When rhombohedral NaCrSe2 (sodium chromium selenide) (R-3m, No. 166) is calculated with B3LYP, the calculated widest gap near the Fermi level is 1.892 eV, the calculated gap between filled and empty levels is 1.892 eV and the largest spin moment on one atom is 2.991 μB. In the lab, it shows an ordered moment of 2.36 μB (for Cr, powder neutron diffraction).
When the vacancy-ordered double perovskite cesium hexabromostannate(111) surface (18.7 Å slab) is calculated with PET-OMat-S (machine-learned potential), the surface energy is 0.0 J/m2.
When a neutral nitrogen vacancy in wurtzite aluminum nitride (P63mc, No. 186) (biaxially strained by -1.5% in the (0001) plane, supercell of 36 atoms, nitrogen-rich) is calculated with GGA-PBE (remark: doubtful), the formation energy is 5.8 eV.
When a substitutional lithium impurity at the zinc site (site 2 of 2) in tetragonal Zn3P2S8 (P-4n2, No. 118) (on 1 of 6 sublattice sites) is calculated with GGA-PBEsol, the calculated widest gap near the Fermi level is 2.349 eV and the calculated gap between filled and empty levels is 0.000 eV. Experiment gives undoped Zn3P2S8 (P-4n2) a band gap of 3.12 eV (optical).
When trigonal tellurium (P3121, No. 152) is calculated with HSE03, the calculated band gap is 0.5 eV. Experimentally, it has a band gap of 0.34 eV (298 K).
When the (010) surface of monoclinic GaAlAs2 (gallium aluminum arsenide) (Cm, No. 8) (8.0 Å slab) is calculated with PET-OMat-S (machine-learned potential), the surface energy is 0.6 J/m2.
We ran GGA-PBE on Nb substituting for Ta in ZrTaCN (R3m) (under +4.5% of biaxial strain in the (0001) plane, 14.3% Nb) and found that its density of states within about 0.4 eV of the Fermi level is 0.343 states/eV per atom.
We ran PW91 on ZnMn2S4 (I41/amd) and found that its density of states within about 0.4 eV of the Fermi level is 0.547 states/eV per atom, its spin polarisation near the Fermi level is -69.97 % and its largest spin moment on one atom is 2.029 μB.
We ran r2SCAN meta-GGA on the monoclinic intermetallic MgPt2Al(001) surface (P21, No. 4) (5.0 Å slab) and found that its calculated band gap is 0.0 eV.
We ran GGA-PBE on orthorhombic Co2Ni2Si7Ge (Fmm2, No. 42) and found that its density of states within about 0.4 eV of the Fermi level is 0.228 states/eV per atom.
We ran GGA-PBEsol on TaNb3AsP3 (Pmm2) and found that its lattice constant a is 3.333 Å, its lattice constant b is 3.358 Å and its lattice constant c is 11.37 Å.
When a substitutional mercury impurity at the boron site in trigonal GaB2Al3N6 (P31m, No. 157) (with 25% mercury) is calculated with revTPSS, the net spin moment of the cell is 1 μB and the largest spin moment on one atom is 0.175 μB.
We ran GGA-PBE on a neutral Ge vacancy in Si4GeC3 (P-43m) (32-atom cell, from the pure elements) and found that its formation energy is 1.1 eV.
When a neutral Se-on-S antisite in WMoS2Se2 (P-6m2) (24-atom cell, from the pure elements) is calculated with PET-OMAD-S (machine-learned potential) (remark: doubtful: it includes the strain energy of another functional's geometry), the formation energy is 0.5 eV.
We ran GGA-PBEsol on a (110) thin film of intermetallic NiFe (thickness ~10 Å, Ru replacing the outermost Fe atoms) and found that its density of states within about 0.2 eV of the Fermi level is 1.190 states/eV per atom, its spin polarisation near the Fermi level is 5.75 % and its largest spin moment on one atom is 2.532 μB.
We ran GGA-PBE on a two-dimensional structure of Sn3GeS4Se4 (remark: doubtful) and found that its ionization potential is 6.0 eV.